First-principles data

Within PET-OMat-S (machine-learned potential), cubic Au1 Ga1 La1 Sr1 (F-43m, no. 216) is found to have a volume per atom of 27.9 A^3/atom.

trigonal Ge1 I1 Na1 O6 (P312, no. 149) (-2% biaxial strain parallel to (0001)) was studied in HSE06, where its volume per atom equals 12.3 A^3/atom.

Within vdW-DF-cx, rhombohedral ordered Mg0.4Zn0.6S0.2Te0.8 (R3m, no. 160) is found to have a volume per atom of 29.4 A^3/atom.

tetragonal Ag2 Cd1 O4 (I41/a, no. 88) was studied in r²SCAN, where its volume per atom equals 12.4 A^3/atom.

hexagonal ordered Si0.5Sn0.5 (P63mc, no. 186) (+1% biaxial strain parallel to (0001)) was studied in PET-OMAD-S (machine-learned potential), where its volume per atom equals 27.3 A^3/atom.

Within PET-OMAD-S (machine-learned potential), cubic AgBC4N4 (silver tetracyanoborate) (P-43m, no. 215) is found to have a volume per atom of 18.4 A^3/atom.

Within MS-B86bl, CrB-type niobium monoboride (Cmcm, no. 63) is found to have a volume per atom of 11.4 A^3/atom. When it is measured, the volume is 11.39 Å³/atom (diffraction).

Within PET-OMat-S (machine-learned potential), monoclinic Fe10 Mn1 V1 (C2/m, no. 12) is found to have a volume per atom of 11.5 A^3/atom.

Within r²SCAN, rhombohedral Al3 Ru1 Ta2 (R-3m, no. 166) is found to have a volume per atom of 15.3 A^3/atom.

MgCdSn2Bi4 (I-4) was studied in r²SCAN, where its volume per atom equals 38.0 A^3/atom.

hexagonal Ir3 La1 Zn2 (P6/mmm, no. 191) was studied in WC, where its volume per atom equals 17.2 A^3/atom.

rhombohedral Ba1 Bi2 Na4 (R-3m, no. 166) was studied in B3PW91, where its volume per atom equals 33.6 A^3/atom.

tetragonal Br5 Cl1 Cs2 Li4 (I-42m, no. 121) was studied in r²SCAN, where its volume per atom equals 29.2 A^3/atom.

tetragonal PtS (platinum monosulfide) (P42/m, no. 84) (uniaxial [110] strain of -4.5%) was studied in PET-MAD-S 1.6 (machine-learned potential), where its volume per atom equals 17.0 A^3/atom. Measurements on unstrained PtS (P42/mmc) find a volume of 18.36 Å³/atom (diffraction).

SrCoO6Br (P312) was studied in PET-MAD-S 1.6+D3(BJ) (machine-learned potential), where its volume per atom equals 12.3 A^3/atom.

AlBN2 (P-4m2) was studied in PBEsol, where its volume per atom equals 8.0 A^3/atom.

Within r²SCAN, hexagonal Ca1 Ge1 Rh3 Sn1 (P-6m2, no. 187) is found to have a volume per atom of 18.5 A^3/atom.

Within HSE06, cubic As4 Ge3 (Fd-3m, no. 227) is found to have a volume per atom of 22.1 A^3/atom.

Within rVV10, orthorhombic BrF5 (bromine(V) fluoride) (Cmc21, no. 36) (remark: doubtful: it relaxed to a cell whose proportions differ from the given one's by over 8%) is found to have a volume per atom of 14.9 A^3/atom.

CsKS (R-3m) was studied in mBEEF, where its volume per atom equals 40.6 A^3/atom.

Within r²SCAN, Cs2MgH4 (I4/mmm) (-0.8% uniaxial strain along [100]) is found to have a volume per atom of 19.5 A^3/atom. Measurements on unstrained Cs2MgH4 (Pnma) find a volume of 23.59 Å³/atom (diffraction).

DyPtSi3 (I4mm) was studied in PBEsol, where its volume per atom equals 17.1 A^3/atom.

monoclinic H2 Rb1 Si1 (C2, no. 5) was studied in HSE06, where its volume per atom equals 24.7 A^3/atom.

Within r²SCAN, L12 Ti3Al (Pm-3m) is found to have a volume per atom of 16.5 A^3/atom. When Ti3Al (P63/mmc) is measured, the volume is 16.72 Å³/atom (300 K, diffraction).